Computed values

According to PBEsol, CsKCd$_{2}$As$_{2}$ in No. 12 has a theoretical E$_{gap}$ of 0.0 eV. According to AM05, CsVOBrCl$_{3}$ in No. 1 (+1% equibiaxial strain in (100)) has a theoretical E$_{gap}$ of 0.9 eV. At the r2SCAN level, LuInB2O6 in R-3 (on the lattice of LuGaB2O6) shows a theoretical E$_{gap}$ of 5.3 eV. At the vdW-DF-cx level, VRh$_{2}$Pt in No. 40 shows a theoretical E$_{gap}$ of 0.0 eV. According to PBEsol, ScZrCu$_{2}$Ga$_{2}$ in No. 187 has a theoretical E$_{gap}$ of 0.0 eV. At the HSE06 level, Ag2ScSn in P4/mmm shows a theoretical E$_{gap}$ of 0.0 eV. At the HSE06 level, HgCd$_{4}$STe$_{4}$ in No. 160 (-0.8% equibiaxial strain in (0001)) shows a theoretical E$_{gap}$ of 0.7 eV. At the RS-DDH level, MgZnS$_{2}$ in No. 156 (ε_[1-100] = +3%, uniaxial) shows a theoretical E$_{gap}$ of 4.0 eV. According to HSE06, KTaO$_{3}$ in No. 221 (applied [001]–[110] shear of +2.4%) has a theoretical E$_{gap}$ of 3.5 eV. When unstrained KTaO3 (cubic perovskite, Pm-3m) is measured, the band gap is 3.57 eV (electroreflectance). According to PBEsol, MoWO$_{5}$ in No. 107 has a theoretical E$_{gap}$ of 0.0 eV. At the PBEsol+D3 level, MgZnSi2Sb3P in P1 (+0.8% uniaxial strain along [001]) shows a theoretical E$_{gap}$ of 0.7 eV. At the HSE06 level, KYTe$_{2}$ in No. 160 shows a theoretical E$_{gap}$ of 2.1 eV. According to r2SCAN, SnPb$_{2}$SiO$_{8}$ in No. 10 has a theoretical E$_{gap}$ of 0.4 eV. According to PBEsol+DMFT, Ti$_{3}$Mn$_{2}$Fe in No. 123 (-3% equibiaxial strain in (001)) has a theoretical E$_{gap}$ of 0.0 eV. According to HSE12s, MnCo2Al in Fm-3m has a theoretical E$_{gap}$ of 0.0 eV. At the revTPSS level, Au3NbS3Te in R3m shows a theoretical E$_{gap}$ of 0.7 eV. At the HSE06 level, Hf3SnO8 in I-42m (+1.2% biaxial strain in the (001) plane) shows a theoretical E$_{gap}$ of 5.4 eV. According to TM, MgBeGe$_{2}$As$_{4}$ in No. 82 has a theoretical E$_{gap}$ of 0.8 eV. At the r2SCAN+D3(BJ) level, kesterite Cu$_{2}$ZnSnSe$_{4}$ in No. 82 (applied [110]–[001] shear of +3%) (remark: doubtful: the gap is so narrow that the bands may be crossed or inverted) shows a theoretical E$_{gap}$ of 0.1 eV. Experimentally, unstrained Cu2ZnSnSe4 (tetragonal, I-4) has a band gap of 1.0 eV. At the LDA level, Mg$_{4}$ZnSe$_{5}$ in No. 166 shows a theoretical E$_{gap}$ of 0.8 eV. According to DD-r2SCANH, BaMg2PAs in P3m1 has a theoretical E$_{gap}$ of 1.9 eV. At the WC level, RuRh$_{3}$Ga$_{4}$ in No. 123 shows a theoretical E$_{gap}$ of 0.0 eV. At the HSE06 level, Rb2PdC2 in P-3m1 (on the lattice of K2PdC2) shows a theoretical E$_{gap}$ of 2.6 eV. When Rb2PdC2 (P-3m1) is measured, the optical gap is 2.77 eV (at the absorption edge's inflection point, at an unstated temperature, by diffuse reflectance, on a powder). At the r2SCAN level, SrHfNb2O8 in P-3m1 shows a theoretical E$_{gap}$ of 4.8 eV. According to HSE06+D3, Hg$_{3}$As$_{2}$Br$_{2}$ in No. 2 has a theoretical E$_{gap}$ of 1.4 eV. According to HSE06, Cd$_{2}$Hg$_{2}$STe$_{3}$ in No. 156 has a theoretical E$_{gap}$ of 0.2 eV. At the WC level, Ti$_{2}$RhPtAl$_{2}$ in No. 187 shows a theoretical E$_{gap}$ of 0.0 eV. According to rev-vdW-DF2, 2H-WS2 in P63/mmc has a theoretical E$_{gap}$ of 1.0 eV. As measured, it has a band gap of 1.3 eV (2H, bulk). According to HSE06, CsVS$_{2}$ in No. 15 (remark: doubtful: the run may have ended in a false, metastable or unconverged electronic or spin state) has a theoretical E$_{gap}$ of 0.0 eV. According to HISS, Ag2HgSiSe4 in I-42m (+6.75% shear strain between [110] and [001]) has a theoretical E$_{gap}$ of 1.3 eV. At the DD-RSH-CAM level, antifluorite Rb$_{2}$O shows a theoretical E$_{gap}$ of 4.0 eV. According to MS-PBEl, YScIn$_{2}$N$_{4}$ in No. 123 has a theoretical E$_{gap}$ of 0.0 eV.